Simulation summary

TaLaCa2O6(1-12) surface (P-1, no. 2)
functional: r2SCAN meta-GGA
surface energy: 1.13 J/m2

ThNd (R-3m, no. 166)
functional: r2SCAN+rVV10
formation energy: 0.02 eV/atom

LaAc2BiThO4Te (P4/nmm), temperature: 300
functional: r2SCAN meta-GGA
lattice thermal conductivity along c at 300 K by the Boltzmann equation in r2SCAN: 1.60 W/(m K)

Cd2SeS (I-42d, no. 122), temperature: 300
functional: HSE06 hybrid DFT
lattice thermal conductivity along c at 300 K by the Boltzmann equation in HSE06: 10.79 W/(m K)

Tl2VO3 (Pnma)
functional: HSE06 hybrid DFT
free path beyond which half of the heat is carried at 300 K by the Boltzmann equation in HSE06: 1.9 nm
share of the heat-carrying phonons' scattering that is by four-phonon collisions at 300 K by the Boltzmann equation in HSE06: 22.3 %

Ga2AuCuTe4 (Pc, no. 7), temperature: 600, bands: hse06, carriers: holes, doping: 19
functional: strained cells' levels (r2SCAN, without spin-orbit coupling)
holes' deformation potential: 2.4 eV

MoN (Cmc2_1, no. 36)
functional: r2SCAN meta-GGA
volume: 10.1 Å³/atom
observed: MoN (P63mc): volume = 10.01 Å³/atom (diffraction)

GaP3N6 (I-42d, no. 122)
functional: r2SCAN meta-GGA
formation energy: -0.48 eV/atom

TiSnO4 (Pbca), (100) surface
functional: r2SCAN meta-GGA
surface energy: 1.17 J/m2

Pr2ZnGe4 (Pnma)
functional: DFT (PBEsol)
volume: 21.1 Å³/atom

V2PtSe6 (C2/m, no. 12)
functional: r2SCAN+rVV10
volume: 20.3 Å³/atom

Hf9Mg5N14 (C2/m, no. 12)
functional: r2SCAN meta-GGA
contrast of the reflectance between polarisations at 555 nm: 3 points

Al2Zn2La (I4/mmm, no. 139), spin polarization neglected
functional: r2SCAN meta-GGA
formation energy: -0.45 eV/atom

Nb3TiHf2O9N3 (P2_1, no. 4)
functional: HSE06 hybrid DFT
volume: 10.8 Å³/atom

BiAgO2 (R-3m, no. 166)
functional: optB86b-vdW
formation energy: -0.81 eV/atom

Ni5Ge3 (P-62m, no. 189)
functional: r2SCAN meta-GGA
bulk modulus under hydrostatic pressure: 182 GPa
highest vibration at Γ, without the longitudinal shift: 346 cm⁻¹

Ba2C12HF (P-6m2, no. 187)
functional: r2SCAN meta-GGA
formation energy: -0.51 eV/atom

PbAg6Br8 (Fm-3m, no. 225)
functional: r2SCAN+rVV10
magnetic moment: 0.00 μB/atom

Au3Cs(11-23) surface (P-62m, no. 189)
functional: r2SCAN+rVV10
surface energy: 0.59 J/m2

CdGd2O4 (Fd-3m, no. 227), temperature: 300
functional: Boltzmann equation in PET-OMat, on a structure that the potential relaxed and DFT didn't
remark: without scattering by spins
lattice thermal conductivity along b at 300 K by the Boltzmann equation in a learned potential: 5.90 W/(m K)
lattice thermal conductivity along c at 300 K by the Boltzmann equation in a learned potential: 5.90 W/(m K)

CoCrB8 (P2/m, no. 10)
functional: r2SCAN meta-GGA
bulk modulus: 263 GPa

Co5RbS8 (C2/m, no. 12)
functional: r2SCAN meta-GGA
volume: 16.4 Å³/atom

AgNaSbAs (Pna2_1, no. 33), temperature: 300
functional: Boltzmann equation in r2SCAN
mean lattice thermal conductivity at 300 K by the Boltzmann equation in r2SCAN: 0.78 W/(m K)
lattice thermal conductivity in its worst direction at 300 K by the Boltzmann equation in r2SCAN: 0.62 W/(m K)
ratio of the best direction's lattice thermal conductivity to the worst's at 300 K by the Boltzmann equation in r2SCAN: 1.55
mean width of the phonons, as a share of their frequency, at 300 K by the Boltzmann equation in r2SCAN: 5.34 %
share of the lattice thermal conductivity that is tunnelling between modes at 300 K by the Boltzmann equation in r2SCAN: 16.47 %

YTiRuO6 (Pna21)
functional: HSE06, on the structure from r2SCAN, of the electrons alone, at long wavelengths
refractive index: 2.550
birefringence: 0.273